formula; symmetry; theory; result; experimental value
UPt3; P63/mmc; r2SCAN; volume per atom 18 Å^3/atom; volume 17.62 Å³/atom (diffraction)
Sc2Mn3Cu9As7; P-6; r2SCAN; "G 39 GPa; Young's modulus 104 GPa"; -
orthorhombic bismuth chromite; -; HSE06; "largest local moment 2.43 μB; volume magnetization μ0M 0.00 T; E(lowest non-FM order) − E(FM) -33 meV per magnetic atom"; "BiCrO3 (C2/c): saturation moment per atom 0.01 μB (in a saturating field, approximate weak net moment of antiferromagnet, below 120 K); BiCrO3 (monoclinic distorted perovskite, C2/c): ordered moment 2.55 μB (powder, for Cr, neutron diffraction)"
Ba3Bi2O8; R-3m; r2SCAN; volume per atom 19 Å^3/atom; -